Calculated properties

Task: estimate the r2SCAN+rVV10 result for trigonal SnCF8 in P31m.
Answer: average volume per atom 15.9 Å3/atom

Q: What does r²SCAN give for monoclinic Cu3GaO6 in Pc?
A: The formation energy is -0.93 eV per atom.

Q: What does r²SCAN give for tetragonal Cr2GaGe in P4/nmm (remark: the magnetic order is undecided)?
A: The net spin moment is 0.67 μB per atom.

Task: estimate the r²SCAN result for orthorhombic CaLa2ZrSe6 in Pnnm.
Answer: density ρ 5.66 g/cm3, E_compound − E_competing phases 119 meV atom⁻¹ and atomization energy per atom 5.09 eV per atom

Task: estimate the r²SCAN result for triclinic RhHfO2(BO3) in P-1.
Answer: formation energy -2.39 eV per atom

Task: estimate the r2SCAN+U result for monoclinic Ba3Ti4O9 in C2.
Answer: average volume per atom 13.5 Å3/atom

Task: estimate the r²SCAN result for monoclinic ZnNbF6 in P2_1/c (remark: the magnetic order is undecided).
Answer: net spin moment 0.12 μB per atom

Q: What does r2SCAN+rVV10 give for rhombohedral ScIn3Se6 in R3m (NSP calculation)?
A: The density ρ is 5.25 g/cm3, the atomization energy per atom is 3.81 eV per atom and the D(E_F) is 0.08 per eV per atom.

Q: What does r²SCAN give for monoclinic TiMoSi2 in Cm (NSP calculation)?
A: The average volume per atom is 14.4 Å3/atom.

Task: estimate the HSE06 fit to orders, Monte Carlo result for orthorhombic Nb2VS4 in Pmma (transition: Néel) (remark: from a model that lacks a coupling along its rows).
Answer: antiferromagnetic ordering temperature T_N by HSE06 total-energy mapping 205 K

Task: estimate the r²SCAN result for tetragonal Cu2Zn2O3 in I4_1/amd.
Answer: formation energy -0.99 eV per atom

Q: What does r²SCAN give for Mn2P in Cmcm?
A: The average volume per atom is 12.8 Å3/atom.
As measured, Mn2P (P-62m) has a volume of 12.26 Å³/atom (diffraction).